Calculated properties

| Formula | Symmetry | Case | Functional | Remark | net magnetic moment μ [Bohr magnetons per atom] | expt. |
|---|---|---|---|---|---|---|
| hexagonal ErHBr2 | P63/mmc | - | HSE06+D3(BJ) | - | 0.75 | - |
| monoclinic AgCu2Ni9 | C2/m | - | r²SCAN | - | 0.51 | - |
| Sr2CaRuO6 | I4/m | - | r²SCAN+D3(BJ)-ATM | - | 0.20 | - |
| tetragonal MnCu2SbS4 | I-42m | - | GGA-PBEsol | - | 0.50 | - |
| rhombohedral FeScB2O6 | R-3 | - | r²SCAN | not the ground state | 0.50 | - |
| Fe9Al2Zn | P-3m1 | - | r²SCAN+rVV10 | - | 1.84 | - |
| Cu2MoBr6 | R-3 | - | rVV10+SOC | - | 0.22 | - |
| cubic GaFeIrSc | F-43m | - | GGA-PBEsol | - | 0.21 | - |
| trigonal MoTaS3Te | P3m1 | - | rVV10 | doubtful: two programs disagree under rVV10 | 0.11 | - |
| rhombohedral AuCo3FeTi | R3m | - | r²SCAN+rVV10 | doubtful | 1.11 | - |
| orthorhombic Ir2Mn | Cmmm | +3.6% uniaxial strain along [010], other dimensions held | r²SCAN+rVV10 | - | 0.94 | - |
| PtNi3 | R-3m | - | r²SCAN | - | 0.72 | Ni0.75Pt0.25 (alloy): saturation moment per atom 0.44 μB |
| orthorhombic CrCuO2 | Cmcm | -1.5% uniaxial strain along [100] | B3PW91 | - | 0.00 | - |
| tetragonal Mn2PrSi2 | I4/mmm | - | HSE | - | 1.81 | - |
| monoclinic FeHCl6 | C2/m | at 2 GPa | r²SCAN+SOC | - | 0.00 | - |
| Rb3Cr3Se5S | Cm | - | DFT-LDA | - | 0.75 | - |
| DyIrSi3 | I4mm | - | GGA-PBEsol | - | 0.92 | - |
| cubic WFePb2O6 | Fm-3m | - | PBEsol+SOC | - | 0.40 | - |
| α-MoCl3 | C2/m | - | rVV10 | - | 0.00 | - |
| antiperovskite Mn3PtN | Pm-3m | on the lattice of Mn3CuN | GGA-PBEsol | - | 0.00 | - |
| D022 Pt3V | I4/mmm | -0.75% uniaxial strain along [110] | r²SCAN+D3(BJ) | - | 0.25 | unstrained Pt3V (I4/mmm): saturation moment per atom 0.025 μB (4.2 K, high-field magnetization to 150 kOe) |
| orthorhombic NiPt2Fe | Cmmm | - | optB88-vdW | - | 1.17 | - |
| tetragonal In2CoSc3 | P4/mmm | -2.4% biaxial strain in the (110) plane | GGA-PBEsol | - | 0.06 | - |
| tetragonal Zn2Pd3Ti | P4/mmm | - | optB86b-vdW+SOC | - | 0.06 | - |
| cubic CoMn2Ge | F-43m | -3% biaxial strain in the (001) plane | r²SCAN | doubtful: the run may have ended in a false, metastable or unconverged electronic or spin state | 2.21 | unstrained CoMn2Ge (F-43m): saturation moment per atom 0.7475 μB (polycrystal, 5 K, SQUID) |
| RuSeF | P3m1 | - | rVV10 | - | 0.33 | - |
| tetragonal SnAgNiPd | I-4m2 | on the lattice of PdNiCuSn | GGA-PBEsol | - | 0.00 | - |
| trigonal PbFe2Sr3O9 | P-3m1 | - | r²SCAN+rVV10 | - | 0.53 | - |
| Ti2V3CN4 | P-6m2 | on the lattice of Ti2Nb3CN4 | rev-vdW-DF2 | - | 0.13 | - |
| rhombohedral FeInB2O6 | R-3 | -2% uniaxial strain along [11-20] | r²SCAN+SOC | not the ground state | 0.50 | - |
| tetragonal Al3Fe2Ca | P4/mmm | +2.25% shear strain between [110] and [001] | HSE | - | 0.85 | - |
| LaEuPo2 | P4/mmm | +1.5% shear strain between [001] and [100] | HSEsol | - | 1.76 | - |